Computed values

Calculations on vanadium oxytrifluoride [No. 113] with r²SCAN yield a cell volume per atom of 13.2 Å³/atom. In the lab, VOF3 (P21/c) shows a volume of 13.02 Å³/atom (183 K, diffraction).

With r²SCAN, we obtain for the (2-30) face of Na2CaMg3Al2S8 [No. 1] (remark: perhaps lowered by a distortion) a surface energy γ of 0.54 J/m2.

Calculations on Zr2Co2SnTe [No. 115] (temperature: 300) with HSE06 yield a c-axis κ_l at room temperature obtained by solving the BTE at the HSE06 level of 22.08 W/m·K.

Calculations on the (120) face of HfTi2Nb3 [No. 65] with GGA-PBEsol yield a surface energy γ of 2.19 J/m2.

Calculations on Tc3O8 [Cmmm] (gap: HSE06, wavelength: 365, period: 100, width: 30, height: 150) with r²SCAN, with independent particles yield an optical constant n of the film at a wavelength of 365 nm of 2.57 and a film k at 365 nm of 1.80.

Calculations on Cu3In [No. 139] with r²SCAN yield an electrical resistivity of a square nanowire 8 nm wide at room temperature (r2SCAN) of 14.4 μΩ cm.

With r²SCAN, we obtain for ordered Ga0.6Al1.4Se3 [No. 9] a net spin moment of 0.00 μB per atom.

With r²SCAN, we obtain for CaHg(O2)2 [No. 14] a calculated Kane energy at the minimum direct band gap of 0.03 eV.

With HSE06, we obtain for CaEuCdSb2 [No. 36] a calculated direct gap E_g^dir of 0.80 eV.

Calculations on the (001) face of MgSn4Te5 [No. 87] with r²SCAN+rVV10 yield a surface energy γ of 0.30 J/m2.

Calculations on Sc3As2S [No. 194] with r²SCAN yield a density ρ of 4.42 g/cc, a formation energy ΔE_cp relative to the most competing phases of 32 meV/atom, a crystal binding energy relative to isolated atoms of 5.23 eV atom⁻¹ and a density of states at the Fermi level of 0.33 per eV per atom.

With r²SCAN, we obtain for Ti4Pd5Sb5 [No. 82] a cell volume per atom of 20.9 Å³/atom.